Hf₂SnO₅ (space group Pca2₁, No. 29) was studied in r2SCAN+rVV10, where its calculated E_g (direct) equals 1.18 eV. ZrMn2CoIr4Ga2 (space group P4/mmm) was studied in r²SCAN, where its E_form equals -0.5 eV atom⁻¹. ScBO₃ (space group Cmcm, No. 63) was studied in HSE06, where its calculated E_g (direct) equals 5.75 eV. Within r2SCAN+rVV10, LiCuIn₂Te₄ (space group Pc, No. 7) is found to have an atomic volume of 31 Å³/atom. Experimentally, MnGe0.5Si0.5 (alloy, B20 cubic chiral, P213) has a saturation moment per atom of 0.5 μB (high-field magnetization). ordered MnGe₀.₅Si₀.₅ (space group P2₁, No. 4) was studied in r²SCAN, where its net spin moment equals 1.1 μ_B/atom. Within r²SCAN, Ti₇WN₈ (space group Fm3̄m, No. 225) is found to have a net spin moment of 0.0 μ_B/atom. CoInGaO₄ (space group R3m, No. 160) was studied in r2SCAN+U, where its net spin moment equals 0.0 μ_B/atom. NiFe2SiO6 (space group P-1) was studied in r2SCAN+U, where its net spin moment equals 0.2 μ_B/atom. The (001) surface of BaGd2O4 (space group Pnma) was studied in r²SCAN, where its E_vac − E_VBM equals 4.6 eV. Within r2SCAN+U, Mg₂TiO₃ (space group P3̄m1, No. 164) is found to have an atomic volume of 10 Å³/atom. Within HSE06, MgScZrN₃ (space group Imm2, No. 44) is found to have a calculated band gap E_g of 1.4 eV. Within r²SCAN, Ca3SiSe5 (space group P-1) is found to have a net spin moment of 0.0 μ_B/atom. MgSe (space group P-43m) was studied in a fit to the RPA's screening (on r2SCAN's bands), where its range-separation parameter μ equals 1.11 Å⁻¹. AlB3C3 (space group P21/c) was studied in r²SCAN, where its atomic volume equals 9 Å³/atom. Within r2SCAN+rVV10, Mn₂Sc₂Se₅ (space group P1̄, No. 2) is found to have an E_form of -1.5 eV atom⁻¹. Cu₂FeF₆ (space group P1̄, No. 2) was studied in r2SCAN+U, where its maximum on-site magnetic moment equals 3.56 μB, its magnetisation μ_0M equals 0.00 T and its E(lowest non-FM order) − E(FM) equals -14 meV per magnetic atom. Within r²SCAN, SrCu₂RhN₃ (space group Cmc2₁, No. 36) is found to have a net spin moment of 0.0 μ_B/atom. Within r2SCAN+rVV10, Cu₂MnHfS₄ (space group C2/c, No. 15) is found to have a ρ_calc of 5.68 g/cm^3 and an E_coh of 4.87 eV atom⁻¹. La₂ZnNiS₅ (space group Pnma, No. 62) was studied in r2SCAN+rVV10, where its atomic volume equals 20 Å³/atom. Within r²SCAN, TaCoB (space group P-62m) is found to have a shear modulus of 177.1 GPa and an E-modulus of 440 GPa. NaZnAl₂N₃ (space group Pbca, No. 61) was studied in r²SCAN, where its calculated band gap E_g equals 2.5 eV. Sc₄Mg₃Ag₃ (space group Amm2, No. 38) was studied in r²SCAN, where its calculated band gap E_g equals 0.0 eV. C₅H₄ (space group I4̄2m, No. 121) was studied in the RPA on formation and cohesion (on r2SCAN's orbitals), where its random-phase-approximation (RPA) formation energy equals -0.09 eV atom⁻¹ and its atomisation energy per atom within the random phase approximation (RPA) equals 5.07 eV atom⁻¹. Within r2SCAN+U, LiCuO2 (space group R-3m) is found to have a calculated E_g (direct) of 1.46 eV.